DFT results

Sb(N3)3 [R-3] by derived from HSE06, and from the study of self-trapping (r²SCAN+rVV10, with the carrier's self-interaction removed), with any spin-orbit correction -> calculated Eg (incl. any SOC shift) − STH level depth 1.62 eV
CaMnTeO6 [P312] by DFT-HSE06 -> calculated electronic band gap 4.4 eV
LiCaBi [Pnma] by DFT-r2SCAN -> average volume per atom 26 Å³/atom
hexagonal close-packed Lu, (20-21) face by r²SCAN+rVV10 -> WF 3.5 eV; vs experiment: Lu (P63/mmc): work function = 3.3 eV (experimental value quoted from Michaelson's 1977 compilation)
Zn22Ni3 [C2/m] by DFT-r2SCAN -> density ρ 7.88 g/cm^3, formation energy ΔEcp relative to the most competing phases -2 meV atom⁻¹, cohesive energy per atom 1.97 eV per atom, electronic density of states at the Fermi level N(EF) 0.16 per eV per atom
double perovskite NbYBa2O6 by DFT-HSE06 -> smallest HSE06 direct gap between the first and second conduction bands near the band edge (up to 5 eV) 0.00 eV
Pd2CeLiAs2 [P-3m1], face: (0 0 1) by a learned potential, on slabs that it relaxed and DFT didn't -> area-weighted surface energy of the Wulff shape (MLIP-relaxed slabs, no DFT relaxation) 1.09 J/m^2, area fraction of the dominant facet family in the Wulff shape (MLIP-relaxed slabs, no DFT relaxation) 39 %, equilibrium morphology flatness from MLFF-optimised slabs without DFT re-optimisation 1.29, Wulff shape elongation (MLIP-relaxed slabs, no DFT relaxation) 1, ECS sphericity from MLFF-relaxed slabs without DFT relaxation 0.92, relative area of the {001} form in the equilibrium morphology (slabs optimised with a machine-learning force field, not by DFT) 7.7 %
PtCo4 [P21/m], (010) face by r²SCAN+rVV10 -> WF 5.0 eV
Aurivillius-phase SrBi2Ta2O9 [Cmc21] by DFT-r2SCAN -> average volume per atom 14 Å³/atom; vs experiment: volume = 13.64 Å³/atom (diffraction)
Ir3Cr [Pm-3m], (110) face by DFT-r2SCAN -> specific surface energy 3.0 J/m^2
InMgSm [P-62m], (11-20) face by DFT-r2SCAN -> specific surface energy 1.1 J/m^2
Zn2HgMgSe4 [I-42m] by HSEsol -> net magnetic moment μ 0.0 μB/atom
Rb2Ga2B2P4O18H2 [P1] by DFT-r2SCAN -> ε_elec from r2SCAN 2.61
CaZrO3 [Cmcm] by DFT-r2SCAN -> enthalpy of formation -3.6 eV per atom; vs experiment: CaZrO3 (Pnma): formation enthalpy = -1766.9 kJ/mol, or -3.6625 eV/atom (298 K)
GaTa3C [Cmcm], interstitial nitrogen atom by DFT-r2SCAN -> N–host binding energy for a single guest atom 0.44 eV, ΔV_rel(N_i) 8.1 Å³, N-induced change in net cell magnetic moment (one atom added) 0.00 μB
low-temperature monoclinic BiBaO3 [P21/c] by DFT-r2SCAN -> net magnetic moment μ 0.0 μB/atom
Zn3Ni2Zr [Imm2] by DFT-r2SCAN -> density ρ 8.14 g/cm^3, formation energy ΔEcp relative to the most competing phases 21 meV atom⁻¹, cohesive energy per atom 3.55 eV per atom, electronic density of states at the Fermi level N(EF) 0.24 per eV per atom
Bi4Ge3O12 [I-43d] by r²SCANh -> average volume per atom 15 Å³/atom; vs experiment: volume = 15.34 Å³/atom (diffraction)
Ga3CuCa4 [Pmm2] by r²SCAN+rVV10 -> enthalpy of formation -0.4 eV per atom
Mg2BaP2 [P-3m1], (10-11) face by band alignment (HSE06, as a correction to r²SCAN+rVV10) -> HSE06 driving force for photocatalytic H₂ evolution at pH 7 1.89 eV, depth of the valence band edge below the water oxidation level at pH 7 with the HSE06 hybrid functional -1.33 eV, minimum HSE06 band-edge margin of the lowest-energy surface for straddling the water redox potentials at neutral pH -1.33 eV
AlIn8Sc7Se16 [C2/m], (100) face by DFT-r2SCAN -> specific surface energy 0.3 J/m^2
orthorhombic InAgS2 by DFT-HSE06 -> valence band complexity factor Nv*K* from HSE06 1.2, minimum effective mass of holes over all directions at the HSE06 level 0.66 m₀, largest eigenvalue of the HSE06 hole effective mass tensor 1.83 m₀, min[E_VB1(k) − E_VB2(k)] for the top two valence bands near the VBM (HSE06) 0.02 eV, assured valence-band Fermi surface complexity factor Nv*K* from HSE06 1.2, assured hole density-of-states effective mass (HSE06) 1.31 m₀
NbMn2Ni9 [P4/mmm] by DFT-r2SCAN (remark: the magnetic order is undecided) -> largest atomic magnetic moment 3.56 μB, magnetic polarization J 0.94 T, magnitude of the spin polarisation P at the Fermi energy 38 %, energy of the lowest non-ferromagnetic order relative to the ferromagnetic state 3 meV per magnetic atom
Au2Ag3Mg [R32] by DFT-r2SCAN -> enthalpy of formation -0.2 eV per atom
IrSbSe4 [C2/m] by r²SCAN+rVV10 -> density ρ 7.30 g/cm^3, formation energy ΔEcp relative to the most competing phases -20 meV atom⁻¹, cohesive energy per atom 3.89 eV per atom
In2Sm5Te2 [Cmce] by r²SCAN+rVV10 (remark: 4f levels left out) -> calculated electronic band gap 0.0 eV
MnCs2O4 [Pnma] by r²SCAN+U -> density ρ 4.32 g/cm^3, formation energy ΔEcp relative to the most competing phases -48 meV atom⁻¹
CoMn2 [I4/mmm] by DFT-r2SCAN -> density ρ 7.45 g/cm^3, formation energy ΔEcp relative to the most competing phases -79 meV atom⁻¹, cohesive energy per atom 3.96 eV per atom, electronic density of states at the Fermi level N(EF) 0.15 per eV per atom
GaCo5Mn6 [Cmmm] by DFT-r2SCAN -> modulus of elasticity in shear 100 GPa, Young's modulus 245 GPa
AlNiTa4 [P4/nbm], (221) face, spin-unpolarized by DFT-r2SCAN -> WF 4.1 eV
ScAl3N4 [Cm], (10-1) surface by HSE06, as a correction to r²SCAN (remark: from the mean of two faces 1.8 eV apart) -> EA (HSE06) 0.96 eV, HSE06 ionisation potential (IP) for the lowest-energy facet 6.02 eV
Ni4P8N [P1], spin-unpolarized by DFT-r2SCAN -> enthalpy of formation -0.2 eV per atom